DFT results

1. Al3Ag (Pm-3m): PET-MAD-S 1.6 (machine-learned potential) (remark: without LO-TO splitting) maximum zone-center phonon frequency (no LO-TO splitting) 311 cm-1
2. lonsdaleite Ge, +3.6% (0001) biaxial strain: rev-vdW-DF2 (remark: without LO-TO splitting) maximum zone-center phonon frequency (no LO-TO splitting) 269 cm-1 [measured: unstrained Ge (4-layer polytype, P63/mmc): highest zone-centre phonon 299 cm⁻¹ (powder, Raman)]
3. Ba2ZrTiO6 (Amm2), +1% biaxial strain in the (100) plane: GGA-PBE (remark: without LO-TO splitting) maximum zone-center phonon frequency (no LO-TO splitting) 692 cm-1
4. NbTa2PO10 (Pmm2): GGA-PBEsol (remark: without LO-TO splitting) maximum zone-center phonon frequency (no LO-TO splitting) 970 cm-1
5. gamma-Si3N4 (Fd-3m), -0.5% biaxial strain in the (001) plane: GGA-PBE (remark: without LO-TO splitting) maximum zone-center phonon frequency (no LO-TO splitting) 944 cm-1 [measured: unstrained Si3N4 (P63/m): highest zone-centre phonon 1047 cm⁻¹ (Raman)]
6. Cu2LiNaSe2 (P4mm): MACE-MPA-0 (machine-learned potential) (remark: without LO-TO splitting) maximum zone-center phonon frequency (no LO-TO splitting) 211 cm-1
7. W4Mo3 (C2/m): EAM (force field) (remark: without LO-TO splitting) maximum zone-center phonon frequency (no LO-TO splitting) 253 cm-1
8. Sc2CdO4 (Fd-3m), in the unit cell of CdGa2O4: MACE-MPA-0 (machine-learned potential) (remark: without LO-TO splitting) maximum zone-center phonon frequency (no LO-TO splitting) 719 cm-1
9. GaHf4N3 (P6_3/mmc): PET-OMat-S (machine-learned potential) (remark: without LO-TO splitting) maximum zone-center phonon frequency (no LO-TO splitting) 542 cm-1
10. rock-salt LaTe: CHGNet 0.3.0 (machine-learned potential) (remark: without LO-TO splitting) maximum zone-center phonon frequency (no LO-TO splitting) 98 cm-1
11. VTaLi2O6 (R-3): MACE-MPA-0+D3(BJ) (machine-learned potential) (remark: without LO-TO splitting) maximum zone-center phonon frequency (no LO-TO splitting) 858 cm-1
12. HfZrSr2O6 (I4/m): MACE-MPA-0 (machine-learned potential) (remark: without LO-TO splitting) maximum zone-center phonon frequency (no LO-TO splitting) 775 cm-1
13. In2AlAs2Sb (Imm2): r2SCAN meta-GGA (remark: without LO-TO splitting) maximum zone-center phonon frequency (no LO-TO splitting) 334 cm-1
14. Pb2OF5 (C2/m): SevenNet-l3i5 (machine-learned potential) (remark: without LO-TO splitting) maximum zone-center phonon frequency (no LO-TO splitting) 598 cm-1
15. In2GaAlSe6 (P-6m2): GGA-PBE (remark: without LO-TO splitting) maximum zone-center phonon frequency (no LO-TO splitting) 330 cm-1
16. MoW2Si6 (C222): optB88-vdW (remark: without LO-TO splitting) maximum zone-center phonon frequency (no LO-TO splitting) 403 cm-1
17. Al2InSb3 (P3m1): GGA-PBEsol (remark: without LO-TO splitting) maximum zone-center phonon frequency (no LO-TO splitting) 314 cm-1
18. BAlAsSb (P3m1): GGA-PBE (remark: without LO-TO splitting) maximum zone-center phonon frequency (no LO-TO splitting) 575 cm-1
19. ReW3 (P4/mmm): PET-OMat-S (machine-learned potential) (remark: without LO-TO splitting) maximum zone-center phonon frequency (no LO-TO splitting) 201 cm-1
20. HfZr3Nb2N6 (P3m1): PET-OMat-S (machine-learned potential) (remark: without LO-TO splitting) maximum zone-center phonon frequency (no LO-TO splitting) 523 cm-1
21. Heusler SnFeCo2: PET-OMat-S (machine-learned potential) (remark: without LO-TO splitting) maximum zone-center phonon frequency (no LO-TO splitting) 222 cm-1
22. Mo3Ag (P4/mmm): EAM (force field) (remark: doubtful: it relaxed to a cell whose proportions differ from the given one's by over 8%; without LO-TO splitting) maximum zone-center phonon frequency (no LO-TO splitting) 213 cm-1
23. 1T-HfS2, +2.4% (0001) biaxial strain: PBE+D3(BJ) (remark: without LO-TO splitting) maximum zone-center phonon frequency (no LO-TO splitting) 320 cm-1 [measured: unstrained HfS2 (1T, P-3m1): highest zone-centre phonon 340.2 cm⁻¹ (300 K, Raman scattering)]
24. MnNb2B2 (P4/mbm): MACE-MPA-0 (machine-learned potential) (remark: without LO-TO splitting) maximum zone-center phonon frequency (no LO-TO splitting) 665 cm-1
25. Al3Ru2Ni3 (Pmm2): PET-OMat-S (machine-learned potential) (remark: without LO-TO splitting) maximum zone-center phonon frequency (no LO-TO splitting) 382 cm-1
26. ZnHgS2 (P3m1), -0.5% (10-10) biaxial strain: GGA-PBEsol (remark: without LO-TO splitting) maximum zone-center phonon frequency (no LO-TO splitting) 328 cm-1
27. RuBi2ScO6 (R3): SevenNet-l3i5 (machine-learned potential) (remark: without LO-TO splitting) maximum zone-center phonon frequency (no LO-TO splitting) 621 cm-1
28. FeRuBi2O6 (R3): PET-OMat-S (machine-learned potential) (remark: without LO-TO splitting) maximum zone-center phonon frequency (no LO-TO splitting) 609 cm-1
29. ZrMoO4F2 (Pmmm): PET-OMAD-S (machine-learned potential) (remark: without LO-TO splitting) maximum zone-center phonon frequency (no LO-TO splitting) 897 cm-1
30. B2NP (P-6m2): GFN1-xTB (tight binding) (remark: doubtful: it relaxed to a cell whose proportions differ from the given one's by over 8%; without LO-TO splitting) maximum zone-center phonon frequency (no LO-TO splitting) 1362 cm-1
31. SnSc3Ge (Pm-3m): r2SCAN meta-GGA (remark: without LO-TO splitting) maximum zone-center phonon frequency (no LO-TO splitting) 396 cm-1
32. W2SiGe (Pmmm): PET-OMat-S (machine-learned potential) (remark: without LO-TO splitting) maximum zone-center phonon frequency (no LO-TO splitting) 318 cm-1